First-principles data

crystal  symmetry  system  method  remark  result  expt.
BiSb3Te6  -  two-dimensional crystal  HSE06  doubtful: the run may have ended in a false, metastable or unconverged electronic or spin state  IP 5.2 eV  -
4H-SiC  -  N_C defect (site 1 of 2), doped at 1 in 16, biaxially strained by -1.6% in the (0001) plane  LDA  doubtful: it includes the strain energy of another functional's geometry  substitution energy -1.0 eV  -
orthorhombic MnFe2Co2 intermetallic  Immm  -  PBEsol  doubtful  magnetic moment 0.8 μ_B/atom  -
monoclinic Ga6P3Sb2As  C2  -  PBE  -  theoretical band-gap energy 0.2 eV  -
orthorhombic NbSn2 intermetallic  Fddd  (010) facet, t_film = 9.8 Å  PBEsol  -  work function 4.0 eV  -
rhombohedral tin zinc selenide (SnZnSe2)  R3m  two-dimensional crystal, 3-layer-thick film  PBE+D3(BJ)  doubtful  E_vac − E_CBM 4.0 eV  -
orthorhombic hafnium zirconium oxide (HfZr3O8)  Immm  (010) facet, t_film = 10.4 Å  r²SCAN  -  surface energy 1.3 J m⁻²  -
(100)-oriented t-ZrO2 surface  -  t_film = 7.2 Å  PBEsol  -  E_vac − E_CBM 2.5 eV  ZrO2 (phase not stated): electron affinity 2.07 eV
SnGeSe4  -  In_Ge defect in a sheet, 16.7% In doping  PBE  doubtful: the moment doesn't fit the electron count, so bands are partly filled on this k-mesh  net magnetic moment of the simulation cell (spin only) 0.834 μB; largest local magnetic moment (spin contribution) 0.031 μB  -
trigonal TaWSe2Te2  P3m1  -  rev-vdW-DF2  -  unit cell dimension a 3.495 Å; c 13.51 Å  -
tetragonal Si4C3Ge  P-4m2  -  r2SCAN+SOC  -  N(E) within ~0.4 eV of EF 0.138 states/eV per atom  -
chalcopyrite SnCdAs2  -  -  PBE  -  unit cell dimension a 6.212 Å; c 12.20 Å; crystal density 5.377 g/cc; nearest-neighbor distance averaged over all atoms 2.668 Å; mean bond length at the As site for 4-fold coordination 2.673 Å  a = 6.099, c = 11.926 Å (chalcopyrite, powder XRD), density 5.72 g/cm³ (chalcopyrite)